DFT results

La2SnSe (P4/mmm) by GGA-PBEsol -> density of states within about 0.2 eV of the Fermi energy 0.288 states/eV per atom, mean Fermi velocity ⟨vF⟩ 4.308 10⁵ m/s, Hill-averaged shear modulus GH 31.39 GPa, aggregate Young's modulus Y (VRH) 80.15 GPa, C11 95.27 GPa, C12 66.45 GPa
TiAs (P63/mmc), +1.5% uniaxial strain along [11-20] by DFT-LDA -> mean atomic volume 16.5 Å³/atom
potassium orthovanadate (K3VO4) (Imm2) by r²SCAN -> mass density 2.505 g/cm^3, mean NN distance 2.014 Å, lattice parameter a 5.968 Å, cell parameter along the b axis 8.204 Å, cell parameter along the c axis 6.288 Å, average distance from the K site to its first coordination shell 2.670 Å
CdLa2N2 (I4/mmm) by optB86b-vdW -> density of states within about 0.2 eV of the Fermi energy 0.318 states/eV per atom
Cs3F2Cl (P-3m1) by GGA-PBEsol -> conduction-band effective mass 0.40 mₑ
YTi2N3 (P-3m1) by HSE (remark: without LO-TO splitting) -> highest phonon wavenumber at q = 0 (without LO–TO splitting) 583 cm-1
NiSi (Pmmn), +1.5% shear strain between [010] and [100] by BEEF-vdW (remark: without LO-TO splitting) -> highest phonon wavenumber at q = 0 (without LO–TO splitting) 402 cm-1; vs experimental value: NiSi (Pnma): highest zone-centre phonon = 398 cm⁻¹ (film, Raman scattering at room temperature)
Cd2Zn2SSe3 (R3m) by Stillinger-Weber (force field) -> B0 65 GPa
KAgC2 (P4/mmm) by HSE -> lattice parameter a 4.314 Å, cell parameter along the c axis 5.317 Å, mass density 2.869 g/cm^3, mean NN distance 1.906 Å, smallest first-neighbour distance of potassium 3.113 Å, d_max from K to its first coordination shell 3.113 Å
cadmium nitride (Cd3N2) (P-3m1) by EV93 -> density of states within about 0.2 eV of the Fermi energy 0.094 states/eV per atom
ordered Mg0.5Zn0.5La2 (P4/mmm) by BEEF-vdW -> mean atomic volume 32.1 Å³/atom
ordered Zr0.5Ti0.5B2 (P6/mmm), superlattice with a 1 + 1 repeat by GGA-PBEsol (remark: doubtful: two programs disagree under PBEsol) -> intrinsic resistivity at 300 K 5.6 μΩ-cm